First-principles data

## AgSbSiO5 (Pnna)
r2SCAN meta-GGA results
magnetic moment: 0.00 μB/atom

## scheelite-type YVO4 (I41/a), (213) surface
r2SCAN meta-GGA results
surface energy: 1.07 J/m2

## magnesium cadmium telluride (Mg2CdTe3) (Cmc2_1), Li_Mg
the study of a defect (r²SCAN+rVV10, against HSE06's band edges, with one trapped carrier's self-interaction removed) results
defect's formation energy in mid-gap, under the growth that favours it: 0.15 eV

## CuCd2Zn4AlS8 (P-42m), Li_Zn
the study of a defect (r²SCAN, along one configuration coordinate) results
room-temperature width of the acceptor's emission band: 0.27 eV
defect's Huang-Rhys factor: 6.0

## C15 HfW2
r2SCAN meta-GGA results
volume: 18.2 Å³/atom
experimental value: volume = 18.23 Å³/atom (diffraction)

## Sr3AlHfTaO9 (P3c1), (10-10) surface
r2SCAN meta-GGA results
surface energy: 1.52 J/m2

## barium palladium hydride (Ba2PdH4) (P2_1/c)
r²SCAN+rVV10 results
shear modulus: 16 GPa
Young's modulus: 41 GPa

## ScHfZrAl intermetallic (Pmmm)
r2SCAN meta-GGA results
theoretical band gap: 0.00 eV